Compound, Symmetry, System, Method, Result, experiment
intermetallic Ti5Ir, P4/mmm, -, PBEsol, bulk modulus 142 GPa, -
intermetallic CoPt2Ni8, C2/m, -, PBEsol, volume 11.3 Å³/atom, -
intermetallic Ca3Mg, Cmcm, -, MS-B86bl, density of states within about 0.2 eV of the Fermi level 1.096 states/eV per atom, -
ZnNiO2, Pmmm, -, AM05, largest spin moment on one atom 1.244 μB, -
MnCo2Ge (manganese cobalt germanide), Fm-3m, "biaxial ε∥ = +0.8%, (001) plane", r2SCAN, "density of states within about 0.2 eV of the Fermi level 0.328 states/eV per atom; mean Fermi velocity 5.296 10⁵ m/s; spin polarisation near the Fermi level 75.10 %; largest spin moment on one atom 3.267 μB; energy relative to the unstrained cell 1.269 meV/atom; mean in-plane stress, positive in tension 2.297 GPa", "unstrained MnCo2Ge (Fm-3m): ordered moment 3.25 μB (for Mn, XMCD)"
BaSb3 (barium antimonide), P2_1/c, -, revTPSS, onset of strong absorption (10 per μm) 0.874 eV; reflectance at 589 nm 48.05 %; refractive index at 589 nm 3.650; extinction coefficient at 589 nm 2.546; refractive index at 193 nm 0.848; extinction coefficient at 193 nm 1.929, -
Ag2CeN2 (silver cerium nitride), P-3m1, "biaxial ε∥ = +2.4%, (0001) plane", r2SCAN, lattice constant a 3.717 Å; lattice constant c 6.395 Å; density 8.329 g/cm³; mean distance to the nearest neighbour 2.440 Å; shortest distance from N to its first shell of neighbours 2.429 Å; longest distance from N to its first shell of neighbours 2.455 Å, -
intermetallic NbRh, Pmma, -, r2SCAN, lattice constant a 13.68 Å; lattice constant b 2.842 Å; lattice constant c 4.826 Å; density 10.39 g/cm³; mean distance to the nearest neighbour 2.755 Å, -